DFT results

1. ordered InTe0.5Se0.5 (#160): HSE03 theoretical direct gap Eg,dir 0.495 eV
2. PtSnS4 (#164), under biaxial strain of -1% in the (0001) plane: HSE06 theoretical direct gap Eg,dir 2.178 eV
3. laurite (RuS2), under biaxial strain of -1.5% in the (001) plane: HSE06@PBE theoretical direct gap Eg,dir 2.112 eV; vs measured: unstrained RuS2 (Pa-3): smallest direct gap = 1.85 eV
4. Sc2InGaO6 (P-3m1): B3LYP theoretical direct gap Eg,dir 3.834 eV
5. Al4GaInN6 (#8), under biaxial strain of -2% in the (010) plane: PBE theoretical direct gap Eg,dir 2.419 eV
6. InTe (#187), under biaxial strain of -0.75% in the (0001) plane: PBE0 theoretical direct gap Eg,dir 1.616 eV; vs measured: unstrained InTe (I4/mcm): band gap = 0.22 eV (polycrystal, optical absorption)
7. novgorodovaite (CaCH2O3Cl): HSE06@PBE theoretical direct gap Eg,dir 5.305 eV
8. Sc2MgGeO6 (#14), at a pressure of 10 GPa: r2SCAN theoretical direct gap Eg,dir 5.233 eV
9. ordered Hf0.5Zr0.5O2 (#88), under biaxial strain of +1% in the (001) plane: PBE theoretical direct gap Eg,dir 4.249 eV
10. ordered ZnS0.5Te0.5 (#156), +2.25% shear, axes [1-100] and [11-20]: HSE06 theoretical direct gap Eg,dir 1.237 eV
11. GeSe (#63): LDA theoretical direct gap Eg,dir 0.633 eV; vs measured: GeSe (Pnma): smallest direct gap = 1.15 eV (single crystal, room-temperature absorption)
12. ZnK2SiSe4 (#82): PBE+D3(BJ) theoretical direct gap Eg,dir 2.163 eV
13. MgHgS2 (R3m), -3% biaxial strain in the (0001) plane: GLLB-SC theoretical direct gap Eg,dir 1.913 eV
14. AlGaO3 (#155), under biaxial strain of -1% in the (0001) plane: PBEsol theoretical direct gap Eg,dir 4.319 eV; vs measured: AlGaO3 (alloy, R-3c): band gap = 6.45 eV (film, XPS energy-loss onset)
15. SnSSe, sheet, +2% biaxial strain in its plane: HSE06@PBE theoretical direct gap Eg,dir 1.768 eV
16. PbAg4P10 (#160): HSEsol (remark: doubtful: the step to a band edge, which was taken from another method's bands, may not hold here) theoretical direct gap Eg,dir 1.082 eV
17. Al2GaN3 (I4/mmm): PBEsol0 theoretical direct gap Eg,dir 5.646 eV; vs measured: Al2GaN3 (alloy, P63mc): band gap = 4.87 eV (film, optical transmittance and reflectance)
18. BaO (#129): GW (G₀W₀@PBE) theoretical direct gap Eg,dir 3.982 eV; vs measured: BaO (NaCl type, Fm-3m): smallest direct gap = 3.98 eV (single crystal, 2 K, direct gap at X point)
19. Zn2Hg3MgS6 (#156), under uniaxial strain of -0.75% in the [0001] direction: HSE06@PBE theoretical direct gap Eg,dir 1.249 eV
20. SnGe3Se8 (P-4): HSE06@PBE theoretical direct gap Eg,dir 2.200 eV
21. ordered Ba0.5Sr0.5ZrO3 (#225), at a pressure of 16 GPa: vdW-DF theoretical direct gap Eg,dir 3.500 eV
22. cristobalite-type BPO4, under uniaxial strain of -1% in the [110] direction: HSE06 theoretical direct gap Eg,dir 9.417 eV
23. ordered Cd0.5Zn0.5Se (#156), under uniaxial strain of -1% in the [1-100] direction: GLLB-SC theoretical direct gap Eg,dir 1.566 eV; vs measured: unstrained Cd0.5Zn0.5Se (alloy, F-43m): band gap = 2.1 eV (experimental value quoted from Adachi's 2009 compilation)
24. LaScO3 (P3m1): PBEsol theoretical direct gap Eg,dir 3.600 eV; vs measured: LaScO3 (Pnma): band gap = 6.0 eV (onset of optical conductivity)